Calculated properties

compound & symmetry & case & experimental value & functional & remark & result \\
\hline
SrSnS3 & P6_3mc & - & - & r2SCAN & - & energy of formation -1.12 eV per atom \\
MgMn2Se3 & Cmcm & (001) in-plane biaxial strain of +1.5% & - & PBE & - & volume 20.3 Å³ per atom \\
TiMoN2 & P-6 & - & - & PW91 & - & energy of formation -1.26 eV per atom \\
Pb2TiSnO6 & P4/mmm & - & - & PBEsol & - & volume 12.8 Å³ per atom \\
Pt2NCl & P-4m2 & - & - & optB88-vdW & - & lowest optical phonon at the zone centre (negative if imaginary) 99.72 cm⁻¹ \\
ordered In0.5Ga0.5As0.5Sb0.5 & Pmm2 & - & - & PBEsol+D3(BJ) & - & volume 27.4 Å³ per atom \\
CaMn3V4O12 & Im-3 & - & - & PW91 & - & density of states within about 0.4 eV of the Fermi level 0.423 states/eV per atom; spin polarisation near the Fermi level 79.58 %; largest spin moment on one atom 3.866 μB \\
Li2GeO3 & Cmc21 & -0.5% biaxial strain in the (010) plane & - & r2SCAN & - & lowest optical phonon at the zone centre (negative if imaginary) 155.7 cm⁻¹ \\
HgSiSb2 & R3m & - & - & PBE & - & density of states within about 0.2 eV of the Fermi level 0.350 states/eV per atom; mean Fermi velocity 4.332 10⁵ m/s \\
Mn2AlB2 MAB phase & - & ferromagnetic & Mn2AlB2 (Cmmm): ordered moment = 0.71 μB (for Mn, 1.6 K, neutron powder diffraction) & LDA & - & density of states within about 0.4 eV of the Fermi level 0.640 states/eV per atom; spin polarisation near the Fermi level 13.65 %; largest spin moment on one atom 0.321 μB \\
GeS & - & 2D sheet, under an in-plane biaxial strain of +1.5% & - & HSE06@PBE & - & electron affinity 2.99 eV \\
ordered In0.5Al0.5Sb & P-4m2 & uniaxial [100] strain of +1% & - & PBE & doubtful: the gap is so narrow that the bands may be inverted & mean electron mass 0.03 electron masses \\
Sc2BiSbSe4Te2 & - & sheet, +1% biaxial strain in its plane & - & PBEsol & - & mean distance to the nearest neighbour 2.801 Å; height between the outermost atoms 6.617 Å; shortest distance from Se to its first shell of neighbours 2.632 Å; longest distance from Se to its first shell of neighbours 3.048 Å \\
Mo4Se5S3 & Cm & -1% uniaxial strain along [010] & - & r2SCAN+D3(BJ) & - & hole mass (harmonic mean over directions) 0.875 m_e; energy relative to the unstrained cell 1.226 meV/atom; uniaxial stress, positive in tension -1.928 GPa \\
CoPt2NiSi4 & Pm & - & - & PET-OMat-S (machine-learned potential) & - & lowest optical phonon at the zone centre (negative if imaginary) 74.81 cm⁻¹ \\
AlCu & P6_3/mmc & - & AlCu (body-centered orthorhombic): band gap = 0 eV (metallic, no gap) & rVV10 & - & calculated band gap 0.00 eV \\
Fe2CoPd & P4mm & - & - & MACE-MPA-0 (machine-learned potential) & - & lowest optical phonon at the zone centre (negative if imaginary) 55.06 cm⁻¹ \\
ScAl4BN6 & P3m1 & - & - & PET-OMat-S (machine-learned potential) & - & volume 10.5 Å³ per atom \\
NbP & P-6m2 & (0001) in-plane biaxial strain of +1.5% & - & PBEsol & - & strain normal to the (0001) plane -1.130 % \\
TaVN2 & P3m1 & - & - & PET-MAD-S 1.6 (machine-learned potential) & - & volume 11.7 Å³ per atom \\
Al3P2As & P3m1 & - & - & PBEsol & - & volume 21.3 Å³ per atom \\
TiSi & Fm-3m & - & TiSi (FeB type, Pnma): density = 4.34 g/cm³ & PBEsol & - & density 3.947 g/cm³; mean distance to the nearest neighbour 2.519 Å; lattice constant a 5.037 Å; shortest distance from Ti to another atom 2.519 Å \\
cubic Cs3AlF6 & - & uniaxial [110] strain of -1% & - & r2SCAN & - & calculated band gap 7.40 eV \\
ordered Sc0.5Ga0.25Al0.25N & P4/mmm & - & - & PBEsol & without LO-TO splitting & top optical phonon 723 cm⁻¹ \\